First-principles data

Calculations on La2SiBr2 (P2_1/m) with r2SCAN+rVV10 yield an atomic volume of 28.7 Å3/atom.

With r2SCAN+rVV10, we obtain for In3AlTeSe5 (Pm) an atomic volume of 27.3 Å3/atom.

With DFT (r2SCAN), we obtain for Nb6Cu4Ga3 (P212121) an atomic volume of 15.0 Å3/atom.

Calculations on ScBr3 (P6_3/mcm) with r2SCAN+rVV10 yield an atomic volume of 31.2 Å3/atom.

Calculations on CuTaO3 (R-3c) with DFT (r2SCAN) yield an atomic volume of 11.0 Å3/atom.

In the lab, GaSe (P-6m2) shows a volume of 24.14 Å³/atom (diffraction). Calculations on 2H epsilon-GaSe with r2SCAN+D4 yield an atomic volume of 24.6 Å3/atom.

With vdW-DF3-opt2, we obtain for KCdI3 (R3c) an atomic volume of 39.0 Å3/atom.

With HSE06+D3, we obtain for Al(NH3)2I3 (C2/m) an atomic volume of 16.5 Å3/atom.

Calculations on Sr2Cu3O5 (Cmmm) with rev-vdW-DF2 yield an atomic volume of 13.3 Å3/atom.

Experiment gives Na2AgSb (Cmcm) a volume of 26.50 Å³/atom (diffraction). Calculations on Na2AgSb (R3m) with r2SCAN+rVV10 yield an atomic volume of 24.1 Å3/atom.

Calculations on CsBr2Cl (Pmma) with r2SCAN+rVV10 yield an atomic volume of 42.8 Å3/atom.

With DFT (r2SCAN), we obtain for Th2O2SeS (P4mm) an atomic volume of 18.6 Å3/atom.

As measured, AgO (C2/c) has a volume of 13.33 Å³/atom (diffraction). With DFT (r2SCAN), we obtain for AgO (Cccm) an atomic volume of 13.2 Å3/atom.

When Pr2MgGe2 (P4/mbm) is measured, the volume is 24.42 Å³/atom (diffraction). Calculations on Pr2MgGe2 (P4/mbm) with DFT (r2SCAN) yield an atomic volume of 25.0 Å3/atom.

With DFT-PBEsol, we obtain for ZnAl (P4/nmm) an atomic volume of 15.2 Å3/atom.

With DFT (r2SCAN), we obtain for LiCdSb3O6 (R3) an atomic volume of 16.8 Å3/atom.

With DFT (r2SCAN), we obtain for Zr6MoSb2 (P-62m) an atomic volume of 22.0 Å3/atom.

With DFT (r2SCAN), we obtain for Na3AsS4 (Cmc2_1) an atomic volume of 26.1 Å3/atom.

With DFT (r2SCAN), we obtain for LaAlSi (P6_3/mmc) an atomic volume of 23.1 Å3/atom.

Calculations on ThAlGe (P6_3/mmc) with DFT-PBEsol yield an atomic volume of 21.8 Å3/atom.

With DFT (r2SCAN), we obtain for Sr(N3)2 (I4/mcm) an atomic volume of 15.2 Å3/atom.

With DFT (r2SCAN), we obtain for NaYGeS4 (P2_1) an atomic volume of 24.3 Å3/atom.

Calculations on PtBe2 (I4/mmm) with DFT-PBE yield an atomic volume of 10.6 Å3/atom.

In experiments on YAlO3 (P63/mmc), the volume is 12.34 Å³/atom (diffraction). With DFT (r2SCAN), we obtain for YAH (YAlO3) an atomic volume of 11.8 Å3/atom.

Calculations on KBi3O4I2 (Amm2) with DFT (r2SCAN) yield an atomic volume of 22.9 Å3/atom.

Calculations on ZrNi3B2 (P6/mmm) with DFT (r2SCAN) yield an atomic volume of 10.5 Å3/atom.

Calculations on Mg6AuPb2 (P-62m) with DFT (r2SCAN) yield an atomic volume of 22.6 Å3/atom.

With r2SCAN+rVV10, we obtain for RbPb2IO6 (R3) an atomic volume of 15.8 Å3/atom.

With r2SCAN+rVV10, we obtain for ScInSb2O6 (R3) an atomic volume of 16.3 Å3/atom.

Calculations on RhBe4Ge (F-43m) with DFT-PBE yield an atomic volume of 10.0 Å3/atom.

When SnSb2Te4 (R-3m) is measured, the volume is 31.94 Å³/atom (diffraction). Calculations on SnSb2Te4 (R-3m) with r2SCAN+rVV10 yield an atomic volume of 32.5 Å3/atom.

Calculations on CsInSCl2 (Pnma) with r2SCAN+rVV10 yield an atomic volume of 30.8 Å3/atom.